Computed values

crystal & space group & case & theory & remark & result & expt. \\
\hline
Ba4ZrSnHf2O12 & I4/mmm & - & SevenNet-l3i5 (machine-learned potential) & - & bulk modulus B 152 GPa & - \\
A15 Nb$_{3}$In & - & - & DFT (PBEsol) & - & lattice constant a 5.257 angstrom & a = 5.303 Å (experimental column of Table I) \\
YTi$_{2}$AlN$_{4}$ & P$\bar{4}$2m, tetragonal & - & DFT (r2SCAN) & doubtful: it includes the strain energy of another functional's geometry & ΔE$_{mix}$ vs. P$\bar{4}$3m Y$_{3}$AlN$_{4}$ and P$\bar{4}$3m Ti$_{3}$AlN$_{4}$ 72.44 meV atom⁻¹ & - \\
ordered Rb$_{0.5}$K$_{0.5}$Br$_{0.5}$I$_{0.5}$ & P4/mmm, tetragonal & (110) surface, d$_{slab}$ = 3.5 Å & PBE+D3(BJ) & - & electron affinity 1.60 eV & - \\
CaAgCoAs$_{2}$ & I$\bar{4}$m2, tetragonal & (100) surface, d$_{slab}$ = 6.2 Å & DFT (PBEsol) & - & work function Φ 4.12 eV & - \\
antifluorite Be2B & Fm-3m & neutral B vacancy, 48-atom cell & DFT (PBE) & - & density of states within about 0.4 eV of the Fermi energy 0.244 states/eV per atom & - \\
cuprite-type argentous oxide & - & (111) surface, d$_{slab}$ = 10.9 Å & hybrid DFT (HSE06) & - & calculated smallest valence-to-conduction band gap at the same k-point 1.450 eV & bulk Ag2O (Pn-3m): band gap = 1.2 eV (300 K) \\
L10 NiPt & P4/mmm, tetragonal & (110) surface, d$_{slab}$ = 9.6 Å & EAM (force field) & - & E$_{surf}$ 2.48 J m⁻² & - \\
ordered Sn$_{0.5}$Ge$_{0.5}$O$_{2}$ & Cmmm, orthorhombic & (100) surface, d$_{slab}$ = 6.5 Å & DFT (PBE) & - & electron affinity 6.94 eV & - \\
ordered Ge$_{0.5}$Si$_{0.5}$C & P$\bar{6}$m2, hexagonal & neutral Ge vacancy, 36-atom supercell, referenced to the pure elements & r2SCAN+rVV10 & - & defect formation energy 7.54 eV & - \\
ordered In$_{0.8}$Ga$_{0.2}$As$_{0.4}$Sb$_{0.6}$ & R3m, rhombohedral & - & DFT (PBEsol) & without LO-TO splitting & top zone-centre optical mode 208 cm^-1 & - \\
D023 hafnium trialuminide & - & substitutional Mo impurity at the Hf site, on 1 of 10 sublattice sites & r2SCAN+SOC & doubtful: it includes the strain energy of another functional's geometry & substitution energy 1.09 eV & - \\